Crystal	Symmetry	Case	Method	Remark	Result	measured
alunite (KAl3(SO4)2(OH)6)	-	-	MS2	-	C33 65.0 GPa; C44 41.9 GPa; C66 70.0 GPa	-
rhombohedral V2O3	-	-	vdW-DF3-opt2	-	C33 412 GPa; C44 158 GPa; C66 100 GPa	C33 332 GPa (trigonal, single crystal, 293 K, ultrasonic), C44 80 GPa (trigonal, single crystal, 293 K, ultrasonic)
KYbSiS4	P2_1	-	DFT (PBEsol)	-	ΔEf -1.29 eV/atom	-
rocksalt PbTe	-	geometry from r2SCAN plus rVV10 nonlocal correlation	DD-RSH-CAM	-	computed minimum direct energy gap 0.93 eV	smallest direct gap 0.32 eV (rocksalt, 300 K)
Tl3AsSe3	R3m	-	HSE06+D3	-	a-axis lattice constant 9.728 Å; unit-cell parameter c 7.024 Å	a = 9.87, c = 7.094 Å (diffraction)
Cs2Hg3I8	Cm	-	HSE06+D3	it relaxed far from the starting structure	a-axis lattice constant 7.269 Å; cell length b 21.602 Å; unit-cell parameter c 7.514 Å; β 110.07 degrees	-
CeRu2Si2	I4/mmm	-	hybrid DFT (HSE06)	-	μ_spin(Ce) 0.97 Bohr magnetons	-
LiMgVO4	Cmcm	-	DFT (r2SCAN)	-	volume per atom 10.7 Å3/atom	volume 10.80 Å³/atom (293 K, diffraction)
cohenite (Fe3C)	-	-	DFT (r2SCAN)	-	ΔEf 0.16 eV/atom	formation enthalpy 25.1 kJ/mol (298 K)
Tl2CdSnSe4	I-42m	geometry from r2SCAN plus rVV10 nonlocal correlation	G0W0 from r2SCAN	-	computed VBM–CBM gap 1.58 eV	band gap 1.39 eV (optical)
delafossite CuInO2	-	-	rev-vdW-DF2	-	a-axis lattice constant 3.329 Å; unit-cell parameter c 17.442 Å	a = 3.292, c = 17.388 Å (delafossite)
La2S3	Pnma	-	vdW-DF2	-	a-axis lattice constant 7.843 Å; cell length b 4.240 Å; unit-cell parameter c 16.303 Å	a = 7.66, b = 4.22, c = 15.95 Å (diffraction, on the paper's own axes)